Calculated properties

rhombohedral Sc2AsPO6 in No. 160 was studied in HSE06, where its calculated smallest direct gap equals 5.026 eV.

tetragonal Mo7Au in No. 123 was studied in mBEEF, where its electronic DOS in a window of about ±0.2 eV centered on the Fermi energy equals 0.850 states/eV per atom.

Ba4N2HI in R-3m was studied in r2SCAN+rVV10, where its calculated smallest direct gap equals 1.403 eV.

Within HSE06, tetragonal ordered Ba2Mg0.5Cd0.5 in No. 123 is found to have a bulk modulus B of 13 GPa.

Within PBEsol, orthorhombic NiGe in Pnma (-2% biaxial strain in the (001) plane) is found to have a cell volume per atom of 13 A^3/atom. In experiments on unstrained NiGe (Pnma), the volume is 13.40 Å³/atom (diffraction).

Within BLYP, monoclinic ordered YCuTe1.5S0.5 in No. 8 is found to have a formation enthalpy of -1.0 eV/atom.

tetragonal ordered CdS0.5Se0.5 in No. 122 was studied in r2SCAN, where its a-axis lattice constant equals 6.006 Å, its lattice constant c equals 12.00 Å, its mass density equals 5.154 g/cc and its ⟨dNN⟩ equals 2.575 Å.

tetragonal MgSnN2 (magnesium tin nitride) in No. 141 was studied in HSE06, where its elastic Debye temperature θD equals 678.0 K.

MgAs2P2 in P21/c was studied in PBEsol, where its Hill shear modulus equals 30.58 GPa, its VRH-averaged elastic modulus E equals 77.06 GPa, its ω_max(Γ) of the simulation cell equals 414.3 1/cm, its excess enthalpy over a mechanical mixture of P21/c MgP4 and P21/c MgAs4 equals 33.69 meV atom⁻¹, its νH equals 0.260 and its polycrystalline longitudinal sound velocity equals 5.050 km s⁻¹.

Within HSE06, tetragonal Ti2Ir in No. 140 (in the unit cell of Zr2Ir) is found to have an electronic DOS in a window of about ±0.2 eV centered on the Fermi energy of 0.862 states/eV per atom.

Within PBEsol, tetragonal BeCu2SiTe4 in No. 121 is found to have an elastic stiffness coefficient c44 of 39.81 GPa, a νH of 0.292, a polycrystalline longitudinal sound velocity of 4.210 km s⁻¹, an isotropic aggregate VS of 2.283 km s⁻¹ and an elastic Debye temperature θD of 261.1 K.

orthorhombic ordered Al2Hf0.5Ti0.5O5 in No. 38 was studied in HSE06, where its a-axis lattice constant equals 9.950 Å, its length of lattice vector b equals 3.606 Å, its lattice constant c equals 9.427 Å, its mass density equals 4.853 g/cc and its ⟨dNN⟩ equals 1.861 Å.

Within HISS+SOC, rhombohedral ordered In0.6Ga0.4As0.2Sb0.8 in No. 160 (uniaxial strain ∥ [0001]: -2.25%, transverse dimensions constant) is found to have a calculated smallest direct gap of 0.305 eV, an E_strained − E_unstrained of 5.873 meV atom⁻¹ and an axial stress under uniaxial loading (tensile positive) of -2.760 GPa.

Within r2SCAN, orthorhombic ordered Ba0.5Sr0.25Ca0.25Se in No. 65 is found to have a formation enthalpy of -2.3 eV/atom.

Within HSE06, Ag2ZnSiS4 in I-4 is found to have a lowest ω_opt(Γ) (< 0 if imaginary) of 37.85 1/cm.

ZnAl4As4S in R3m was studied in r2SCAN, where its cell volume per atom equals 22 A^3/atom.

Within mBEEF, orthorhombic Sc2ZrN2 in No. 71 is found to have a formation enthalpy of -1.6 eV/atom.

hexagonal Pd2Cu in No. 194 was studied in LDA+SOC, where its electronic DOS in a window of about ±0.2 eV centered on the Fermi energy equals 1.092 states/eV per atom.

tetragonal MgHf2Au3 in No. 123 was studied in r2SCAN, where its cell volume per atom equals 19 A^3/atom.

Within LDA, monoclinic Pb3Si5 in No. 8 is found to have an elastic Debye temperature θD of 282.4 K.

Within LDA, monoclinic ZrTiPSe2 in No. 10 is found to have a calculated energy gap of 0.0 eV.

Within PBEsol, tetragonal Rb2CaMgSb2 in No. 115 (remark: doubtful) is found to have a harmonic average of the effective mass of holes over crystal directions of 0.815 m_0.

Within B3LYP+SOC, rhombohedral PbZnSeTe in No. 160 (in the unit cell of HgZnSeTe) is found to have a calculated smallest direct gap of 1.744 eV.

Within PET-OMat-S (machine-learned potential), L12 CrPt3 (remark: without LO-TO splitting) is found to have a highest-frequency Γ mode without LO–TO splitting of 198 1/cm.